First-principles data

| formula | symmetry | functional | V/N [A^3/atom] | experiment |
|---|---|---|---|---|
| rock salt lithium chloride | Fm-3m | DFT (PBEsol) | 16 | volume = 17.00 Å³/atom (diffraction) |
| ordered Zr0.5Ti0.5O2 | Pmmm | DFT (PBE) | 12 | - |